Simulation summary

* Mo13Nb3 in Pm-3m, cubic, Ti_{Mo} (site 3 of 4), 1 out of 26: vdW-DF2 D(E) averaged from about 0.4 eV below to about 0.4 eV above E_F 0.583 states/eV per atom
* antifluorite Li2S in Fm-3m: HSE06 calculated band gap E_g 4.34 eV
* Ba2ZrTiO6 in Fm-3m, neutral Ti interstitial, 40-atom cell: HSE06 (remark: doubtful: the moment doesn't fit the electron count, so bands are partly filled on this k-mesh) calculated largest gap near E_F 2.622 eV, calculated ε(lowest unoccupied) − ε(highest occupied) 0.000 eV, total spin moment m_s of the cell 2.5 μB, largest single-site spin moment (m_max) 1.410 μB; vs expt.: undoped Ba2ZrTiO6 (alloy, Pm-3m): band gap = 3.3 eV (diffuse reflectance)
* Au2In2BiSb in P-4m2: LDA D(E) averaged from about 0.4 eV below to about 0.4 eV above E_F 0.339 states/eV per atom
* Ag3C6CdN6Rb in P312, trigonal, V_{C}^{0}, 34-atom simulation cell: r²SCAN total spin moment m_s of the cell 2 μB
* LaY4P5 in Immm, (001) surface, 10.0 Å film: optB88-vdW D(E) averaged from about 0.2 eV below to about 0.2 eV above E_F 0.293 states/eV per atom
* Cd2S3Se2Zn3 (11-20) surface in R3m, rhombohedral, 8.0 Å thick layer: LDA (remark: doubtful: it includes the strain energy of another functional's geometry) surface formation energy 0.45 J/m^2
* AlRh4TiZn2 in P4/mmm, tetragonal, vanadium atom occupying a titanium lattice site, 1 out of 4: r²SCAN energy of substitution 1.26 eV
* AsNO in Cc, monoclinic: r²SCAN average electron effective mass 0.51 mₑ
* yttrium fluoroselenide in P-6m2, hexagonal, As_{Se}, 5.56% As-doped: HSE06 (remark: doubtful: the cells may be in different spin or electronic states, so their differences needn't come from the stated change) calculated largest gap near E_F 1.508 eV
* Se2Te2TiZr, Sc_{Zr} in a sheet, 1 out of 12: GGA-PBEsol largest single-site spin moment (m_max) 0.087 μB
* C5MoW4 in P-6m2, hexagonal, O_{C} (site 1 of 3), 20% O-doped: GGA-PBEsol D(E) averaged from about 0.4 eV below to about 0.4 eV above E_F 0.184 states/eV per atom
* Nb3Te8V in R-3m, rhombohedral, 2D sheet, 1-layer-thick film: HSE06+D3(BJ) (remark: not the ground state) total magnetic moment per atom 0.24 μB per atom
* scheelite-type BaWO4 in I41/a, Mn substituting for W, 1 in 4: BEEF-vdW total spin moment m_s of the cell 1 μB, largest single-site spin moment (m_max) 0.789 μB
* Ba3Sr2Pt, (100) film, about 9 Å thick (on the ordered crystal's own axes), with La for the outermost Ba: HSE06 D(E) averaged from about 0.2 eV below to about 0.2 eV above E_F 1.113 states/eV per atom
* AsScTe, film, in (010) orientation,, slab thickness of about 8 Å, indexed in the ordered cell, As atoms nearest the surface replaced with P: r²SCAN E_vac − E_VBM 4.91 eV
* AcBiCs2Te4 in P2/m, monoclinic: MACE-MPA-0 (machine-learned potential) VRH shear modulus G 12.99 GPa, Hill Young's modulus E_H 32.75 GPa, highest Γ-point phonon frequency of the simulation cell 125.7 cm⁻¹, Poisson's ratio ν_H in the Hill approximation 0.261, aggregate compressional wave velocity V_P 2.656 km s⁻¹, transverse sound velocity v_t of the polycrystalline aggregate 1.512 km s⁻¹
* In2Mg6N in P4/mmm, tetragonal, Al_{In}, 1 out of 8: r²SCAN D(E) averaged from about 0.4 eV below to about 0.4 eV above E_F 0.296 states/eV per atom
* CaCl2HgO2Sn in Cm, monoclinic: HSE06 lattice parameter along the a axis 11.99 Å, unit-cell edge length b 3.674 Å, c-axis lattice parameter 7.697 Å, mass per unit volume 5.325 g/cm³, mean nearest-neighbor separation 2.344 Å, average distance from Sn to its 3 nearest neighbors 2.208 Å
* CoNb6Rh in Pm-3, cubic: HISS volume per atom 16.3 Å³ per atom
* InScTe2, film, in (10-10) orientation,, slab thickness of about 11 Å, indexed in the ordered cell, In atoms nearest the surface replaced with Tl: MS-B86bl D(E) averaged from about 0.2 eV below to about 0.2 eV above E_F 0.298 states/eV per atom
* CSi11 in P-4m2, tetragonal, P_{Si} (site 4 of 6), 1 out of 44: r²SCAN energy of substitution -0.03 eV
* CuPt2 (0 0 1) surface in I4/mmm, tetragonal, 16.7 Å thick layer: GGA-PBEsol workfunction 5.81 eV
* CoLaN3 (1 0 0) surface in P-1, triclinic, 4.0 Å thick layer: HISS+SOC (remark: doubtful: it includes the strain energy of another functional's geometry) surface formation energy 0.57 J/m^2